We ran r²SCAN on tetragonal Sr2FeRuO6 in P4/mmm, tetragonal and found that its calculated density is 5.88 g cm⁻³, its decomposition energy ΔEd (compound minus competing phases) is 21 meV/atom and its energy of cohesion is 5.36 eV/atom. We ran r2SCAN+U on tetragonal CsLaCe2Br10 in I4/mmm, tetragonal and found that its bulk elastic modulus is 35 GPa. We ran r2SCAN+rVV10 on tetragonal K2MgF4 in I4/mmm, tetragonal and found that its calculated density is 2.93 g cm⁻³, its decomposition energy ΔEd (compound minus competing phases) is -1 meV/atom and its energy of cohesion is 4.47 eV/atom. In the lab, it shows a density of 2.88 g/cm³ (pycnometry). When VReCl6 in R3 (transition: Néel) is calculated with PBE+U linear response, Monte Carlo, the AFM transition temperature T_N from linear-response Jij is 161 K. When cubic tricopper silicide in Pm-3m, cubic is calculated with r²SCAN, the bulk elastic modulus is 164 GPa. We ran GGA-PBE on rhombohedral AgCl5 in R3m, rhombohedral and found that its calculated density is 2.19 g cm⁻³, its decomposition energy ΔEd (compound minus competing phases) is 20 meV/atom and its energy of cohesion is 1.78 eV/atom. We ran r²SCAN on cubic manganese(II) orthogermanate in Fd-3m, cubic and found that its highest magnetic moment on any atom is 4.15 μB, its magnetisation μ0M is 0.00 T and its FM stabilisation energy against the most favourable competing order is -83.3 meV per magnetic atom. We ran r²SCAN on UPtGe in P63mc and found that its highest magnetic moment on any atom is 2.23 μB, its magnetisation μ0M is 0.00 T, its Fermi-level spin polarization magnitude is 0.0 % and its FM stabilisation energy against the most favourable competing order is -26.2 meV per magnetic atom. When cubic K2NaWF6 in Fm-3m, cubic is calculated with HSE, the calculated Eg is 3.03 eV. We ran r²SCAN on tetragonal CaAu2Al2 in P4/nmm, tetragonal and found that its enthalpy of formation is -0.69 eV/atom. We ran r2SCAN+rVV10 on trigonal CsInSn2S6 in P-31m, trigonal and found that its magnetization M is 0.00 Bohr magnetons per atom. When orthorhombic CsUTiTe5 in Pmma, orthorhombic is calculated with r2SCAN+rVV10 (remark: the magnetic order is undecided), the highest magnetic moment on any atom is 2.28 μB, the magnetisation μ0M is 0.00 T, the Fermi-level spin polarization magnitude is 0.0 % and the FM stabilisation energy against the most favourable competing order is -1 meV per magnetic atom. We ran r²SCAN on rhombohedral FeAuO2 in R-3m, rhombohedral and found that its enthalpy of formation is -1.05 eV/atom. When rhombohedral Li4MgNi3O8 in R-3m, rhombohedral is calculated with r²SCAN, the V/N is 8.3 Å³/atom. We ran GGA-PBE on orthorhombic ordered BaI1.6Cl0.4 in Immm, orthorhombic and found that its magnetization M is 0.00 Bohr magnetons per atom. We ran r²SCAN on orthorhombic CsLi2P in Pmmn, orthorhombic and found that its V/N is 25.2 Å³/atom. We ran HSE on orthorhombic PbLuAuSe3 in Cmc2_1, orthorhombic and found that its calculated Eg is 1.52 eV. When rhombohedral SrLu2ZrO6 in R3, rhombohedral is calculated with DD-r2SCANH with spin-orbit coupling, the calculated Eg is 7.24 eV. We ran r²SCAN on hexagonal ScReB4 in P6/mmm, hexagonal and found that its enthalpy of formation is -0.44 eV/atom. We ran GW (G₀W₀@r2SCAN) on InIr3S6 in Pc (start: r²SCAN) and found that its calculated Eg is 1.52 eV. When chalcopyrite LISe is calculated with GGA-PBE, the calculated Eg is 1.58 eV. Experimentally, LiInSe2 (Pna21) has a band gap of 2.83 eV (300 K, UV-vis-NIR transmission). When trigonal CaMg2Mn6P6 in P-3m1, trigonal is calculated with r2SCAN+rVV10, the V/N is 17.9 Å³/atom. We ran spin-polarised G₀W₀@HSE06 on calcite-type vanadium(III) borate in R-3c, rhombohedral and found that its height of the lowest empty d state above the conduction band bottom from one-shot GW on top of HSE06 is 0.00 eV. When hexagonal PbNb3S6 in P6_3/mcm, hexagonal is calculated with r²SCAN, the enthalpy of formation is -1.23 eV/atom. We ran r²SCAN on hexagonal potassium ruthenate(VI) in P-62m, hexagonal and found that its calculated density is 3.69 g cm⁻³, its decomposition energy ΔEd (compound minus competing phases) is 36 meV/atom and its energy of cohesion is 4.24 eV/atom. When monoclinic Na2BeSi5O12 in C2, monoclinic is calculated with r²SCAN, the enthalpy of formation is -2.87 eV/atom. We ran r2SCAN+rVV10 on rhombohedral Cs2Zn(SeO3)2 in R-3m, rhombohedral and found that its enthalpy of formation is -1.47 eV/atom. We ran HSEsol on Lu2O2IBr in P2/m and found that its magnetization M is 0.00 Bohr magnetons per atom. We ran r2SCAN+U on Li2MnO3 in P31m (remark: the magnetic order is undecided) and found that its magnetization M is 0.50 Bohr magnetons per atom. We ran GGA-PBE on tetragonal RbAuO in I4/mmm, tetragonal and found that its V/N is 25.4 Å³/atom. When monoclinic Cu3MnO5 in C2/m, monoclinic is calculated with r²SCAN, the calculated Eg is 0.33 eV. We ran r²SCAN on rhombohedral PdBe3B in R3m, rhombohedral and found that its enthalpy of formation is -0.04 eV/atom.